Computed values

formula	symmetry	system	method	result	experiment
MgZn4Se2STe2	Cm, monoclinic	-	HSE06 hybrid DFT	mass density 4.786 g/cm^3; average nearest-neighbor distance 2.474 Å; unit-cell parameter a 13.78 Å; lattice parameter b 4.160 Å; cell parameter along the c axis 10.20 Å; cell angle beta (conventional cell) 119.8 degrees	-
Ta2WTi	F-43m	-	EAM (force field)	mean atomic volume 17.2 Å^3/atom	-
Ta3C2P	P63/mmc, hexagonal	-	PET-MAD-S 1.6 (machine-learned potential)	E_f -0.80 eV/atom	-
L12 MnPt3	Pm-3m, cubic	-	AM05	DOS near E_F (about ±0.2 eV) 0.819 states/eV per atom; average band velocity magnitude at E_F 4.038 10⁵ m/s; spin polarization P close to the Fermi level 30.21 %; maximum local spin moment 3.662 μB	ordered moment 3.6 μB (for Mn, 77 K, neutron diffraction with magnetization)
Nb6Cr	C2/m, monoclinic	+1% uniaxial strain along [100]	WC	DOS near E_F (about ±0.2 eV) 1.292 states/eV per atom	-
AlPS2TeSe	P1, triclinic	2 + 2 superlattice	DD-RSH-CAM	calculated bandgap 2.21 eV	-
SrMgZnGa2	I-4m2	at 1 GPa	WC	mean atomic volume 21.2 Å^3/atom	-
LaNiO4	P-1, triclinic	-	DFT (PBEsol)	E_f -1.73 eV/atom	-